{"formula": "CTi3O8", "sg": "R3m", "xc": "GGA-PBEsol", "theoretical bandgap energy [eV]": 2.76}
{"formula": "HfMnO3", "sg": "R3c, rhombohedral", "xc": "MACE-MPA-0 (machine-learned potential)", "remark": "not the ground state", "bulk modulus B0 [GPa]": 171}
{"formula": "MoAsBr", "sg": "R3m, rhombohedral", "xc": "PBE+D3(BJ)", "formation enthalpy [eV atom⁻¹]": -0.26}
{"formula": "Si3As4", "sg": "I-43d, cubic", "xc": "LAK", "atomic volume [Å^3/atom]": 22.3}
{"formula": "InYN2", "sg": "P4/mmm, tetragonal", "case": "(001) in-plane biaxial strain of +2%", "xc": "r²SCAN", "atomic volume [Å^3/atom]": 14.2}
{"formula": "Ta2O5", "sg": "Pmm2", "case": "+1% uniaxial strain along [001]", "xc": "r²SCAN", "atomic volume [Å^3/atom]": 12.5, "observed": "unstrained Ta2O5 (Pmmm): volume 12.73 Å³/atom (diffraction)"}
{"formula": "MgCu4Sn", "sg": "F-43m", "xc": "RPBE+D3", "remark": "doubtful", "DOS within ~0.2 eV of EF [states/eV per atom]": 0.148}
{"formula": "SnGeSe2", "sg": "Pm, monoclinic", "xc": "GGA-PBEsol", "atomic volume [Å^3/atom]": 24.6}
{"formula": "Zn2SSe", "sg": "R3m, rhombohedral", "xc": "GGA-PBEsol", "atomic volume [Å^3/atom]": 20.8}
{"formula": "W5Mo3", "sg": "P2", "xc": "EAM (force field)", "Voigt–Reuss–Hill shear modulus [GPa]": 145.6, "polycrystalline Young's modulus (Hill) [GPa]": 375.7, "ν_VRH": 0.290, "longitudinal sound velocity vl (polycrystalline) [km/s]": 5.575, "speed of sound (shear waves, polycrystal) [km/s]": 3.033, "θD from the mean sound velocity [K]": 401.2}
{"formula": "Hg7S6Se", "sg": "R3m, rhombohedral", "xc": "SevenNet-l3i5 (machine-learned potential)", "bulk modulus B0 [GPa]": 48}
{"formula": "ZnTaB4", "sg": "Pmmm, orthorhombic", "xc": "GGA-PBE", "minimum optical phonon frequency ω_min at the Γ point (imaginary modes negative) [1/cm]": 38.99}
{"formula": "MoCrN2", "sg": "P-3m1, trigonal", "xc": "MACE-MPA-0 (machine-learned potential)", "remark": "without LO-TO splitting", "highest Γ-point phonon frequency [1/cm]": 593}
{"formula": "MgSn3O4", "sg": "Amm2, orthorhombic", "case": "ε_biax = +1.6% in the (001) plane, all other strains zero", "xc": "PET-MAD-S 1.6+D3(BJ) (machine-learned potential)", "strain-induced change in total energy [meV/atom]": 5.116, "half-trace of the in-plane stress tensor (compression negative) [GPa]": 2.833}
{"formula": "TiWRu2", "sg": "P4/mmm", "case": "-1.5% biaxial strain in the (001) plane", "xc": "r²SCAN", "length of lattice vector a [Å]": 2.933, "cell length c [Å]": 6.699, "mass density [g/cc]": 12.50, "nearest-neighbor distance averaged over all atoms [Å]": 2.632, "minimum first-shell distance around Ru [Å]": 2.596, "longest Ru bond length in the first coordination shell [Å]": 3.124}
{"formula": "LaCeMg2", "sg": "Fm-3m, cubic", "xc": "DFT-LDA", "net spin moment [Bohr magnetons per atom]": 0.23}